First-principles data

According to DFT (r2SCAN), Ni2CuAl4 in No. 12 has a mean atomic volume of 13.5 Å³ per atom.
At the DFT (r2SCAN) level, PbFCl-type lanthanum sulfofluoride shows a median optical excitation energy of 6.802 eV.
At the rVV10 level, C2H5PO2 in No. 1 (4 GPa) shows a crystal density of 1.890 g/cm³, a mean nearest-neighbour (NN) spacing of 1.272 angstrom and a P-site bond length averaged over the 3 nearest neighbours of 1.404 angstrom.
According to DFT (r2SCAN), In2AsSb in No. 31 has a crystal density of 5.572 g/cm³ and a mean nearest-neighbour (NN) spacing of 2.694 angstrom.
At the HSE06+D3(BJ) level, AsSb in No. 186 (remark: doubtful: it includes the strain energy of another functional's geometry) shows an enthalpy of formation of 0.32 eV atom⁻¹.
At the DFT (PBEsol) level, K2HgCl4 in No. 12 shows a compression modulus of 19 GPa.
According to DFT (r2SCAN), CsBe4As3 in No. 123 has an average electron effective mass of 0.36 m_e.
At the DFT (PBEsol) level, VSn2PtSe8 in P3m1 shows a D(E) averaged from about 0.4 eV below to about 0.4 eV above E_F of 0.368 states/eV per atom, a spin polarization P close to the Fermi level of 57.07 % and a largest atomic spin magnetic moment of 1.921 μB.
At the PET-OMat-S (machine-learned potential) level, MgAgZn2Se4 in Ama2 shows a G_VRH of 12.68 GPa, an E_VRH of 35.06 GPa, an isotropic Poisson ratio (VRH) of 0.383, a v_L (polycrystal) of 3.746 km/s, a transverse wave speed c_T in a polycrystalline solid of 1.633 km/s and a Debye characteristic temperature from elastic data of 187.1 K.
According to RPA@r2SCAN, Hf3TaN in No. 221 has an enthalpy of formation of -0.69 eV atom⁻¹.
According to TASK, PbFBr in Cmcm (remark: doubtful) has an average electron effective mass of 0.37 m_e.
According to r2SCAN+D3(BJ)-ATM, SC16 gallium monoarsenide (under biaxial strain of +1.6% in the (001) plane) has an E_strained − E_unstrained of 4.897 meV/atom and a mean in-plane normal stress in the tension-positive convention of 2.340 GPa.
At the DFT (PBEsol) level, CoPd4 in No. 87 (nonmagnetic calculation) shows a lattice parameter a of 6.019 angstrom, a lattice parameter c of 3.781 angstrom, a crystal density of 11.75 g/cm³ and a mean nearest-neighbour (NN) spacing of 2.660 angstrom.
At the vdW-DF-cx level, Ba2LaCoO6 in Fm-3m (remark: doubtful: it includes the strain energy of another functional's geometry) shows an enthalpy of formation of -2.52 eV atom⁻¹.
At the DFT (r2SCAN) level, NiIr2Se4 in No. 12 shows a mean atomic volume of 18.3 Å³ per atom.
According to DFT (r2SCAN), Ga2SnTe in No. 122 (under uniaxial strain of +3% in the [100] direction) has an E_strained − E_unstrained of 3.953 meV/atom and a stress along the uniaxial loading direction (positive for tension) of 1.486 GPa.
Measurements on unstrained MgSiN2 (wurtzite-type superstructure, orthorhombic, Pna21) find a band gap of 5.6 eV (powder, X-ray absorption and emission spectroscopy). At the mBJ level, β-NaFeO2-type magnesium silicon nitride (under uniaxial strain of +1.6% in the [001] direction) shows a computed electronic band gap of 5.49 eV.
According to rev-vdW-DF2, a 2D sheet of SnSeTe (in-plane strain: +2%, biaxial) has an E_strained − E_unstrained of 6.267 meV/atom and an average in-plane stress (tensile positive) of 2.046 N/m.
At the PBEsol+SOC level, NpSi3 in No. 123 shows a D(E) averaged from about 0.4 eV below to about 0.4 eV above E_F of 0.987 states/eV per atom, a largest atomic spin magnetic moment of 1.276 μB and a largest absolute orbital contribution to an atom's magnetic moment of 1.068 μB.
At the MACE-MPA-0 (machine-learned potential) level, Sr2AuSn in Amm2 (remark: doubtful: it relaxed to a cell whose proportions differ from the given one's by over 8%) shows an enthalpy of formation of -0.67 eV atom⁻¹.
At the DFT (PBEsol) level, RbBrF in No. 139 (with the lattice vectors of RbClF) shows an average electron effective mass of 1.02 m_e.
At the DFT (r2SCAN) level, MgZn3S2Te2 in No. 160 (remark: doubtful: two programs disagree under PBEsol) shows a lattice parameter c of 40.93 angstrom.
Experimentally, SnS (orthorhombic, Pnma) has a smallest direct gap of 1.3 eV. According to optB88-vdW, beta-stannous sulfide has a computed minimum direct band gap of 0.734 eV.
At the DFT (LDA) level, MgCd5S5Se in No. 156 shows a m_h* (harmonic average over directions) of 0.338 m_e.
At the hybrid DFT (HSE06) level, BaPbTiNbO6 in No. 139 shows a D(E) averaged from about 0.4 eV below to about 0.4 eV above E_F of 0.186 states/eV per atom.
At the hybrid DFT (HSE06) level, Cd4MgO5 in I4/m shows a computed electronic band gap of 1.29 eV.
According to PBE+U, K3MnZn2F9 in No. 194 has a largest atomic spin magnetic moment of 4.670 μB.
At the DFT (PBEsol) level, NiRhPdGa in No. 216 shows a D(E) averaged from about 0.2 eV below to about 0.2 eV above E_F of 1.146 states/eV per atom, an avg. Fermi velocity v_F of 1.722 10⁵ m/s, a spin polarization P close to the Fermi level of -61.25 %, a G_VRH of 56.38 GPa, an E_VRH of 155.3 GPa and a C11 of 233.6 GPa.
According to DD-r2SCANH, CSe2 in Cmce (at 1.5 GPa) has a computed electronic band gap of 2.63 eV.
According to DFT (PBEsol), Li8Ba2Bi3Sb in No. 6 has a lattice parameter a of 8.309 angstrom, a b of 4.799 angstrom, a lattice parameter c of 9.170 angstrom, a crystal density of 5.140 g/cm³, a mean nearest-neighbour (NN) spacing of 2.918 angstrom and a conventional-cell β of 107.6 °.
At the r2SCAN+D3(BJ)+SOC level, V2S3Se in No. 156 shows a magnetization M of 0.32 μB/atom.
At the DFT (r2SCAN) level, AlInPSb in Pm shows an In-site bond length averaged over the 4 nearest neighbours of 2.691 angstrom.